Computed values

| Formula | Symmetry | Method | Result | expt. |
|---|---|---|---|---|
| Hf3Rh2Cu | P4/mmm | DFT (r2SCAN) | absorption of a small sphere in water (400 to 700 nm) 24 μm²/μm³; absorption of a small sphere in water (700 to 1350 nm) 4.7 μm²/μm³ | - |
| Sr2Ca2As2O | I4/mmm | r²SCAN+rVV10 | bulk modulus 59 GPa | - |
| RaAc2MnS5 | I4/mcm | r²SCAN+rVV10 | sizes of spin moments (with spin-orbit coupling, Mn) 4.01 μB | - |
| LiTl2PuF6 | Pmmn | r²SCAN+U | magnetisation 0.33 T | - |
| caesium chromate (Cs2CrO4) | Pnma | r²SCAN shifted to the HSE06 gap | refractive index at 589 nm (along a) 1.87; refractive index at 589 nm (along b) 1.87; refractive index at 589 nm (along c) 1.86 | refractive index = 1.762 (powder, at 589 nm, greatest principal value, grain immersion in white light), refractive index = 1.753 (powder, at 589 nm, middle principal value, grain immersion in white light) |
| Ba2TaOS3 | Immm | DFT (r2SCAN) | interband ε2 (3 eV) 2.9; interband ε2 (5 eV) 4.7 | - |
| RbKZrF6 | P-31c | DFT (r2SCAN) | electrons per atom (filled shells, Rb 4p) 6.0; band centre from the valence band top (filled shells, Rb 4p) -6.12 eV; electrons per atom (filled shells, K 3p) 6.0; band centre from the valence band top (filled shells, K 3p) -8.91 eV; electrons per atom (filled shells, Zr 4d) 1.5; band centre from the valence band top (filled shells, Zr 4d) -1.80 eV | - |
| Rb3CmF8 | I4/mmm | DFT (r2SCAN) | volume 19.1 Å³ per atom | - |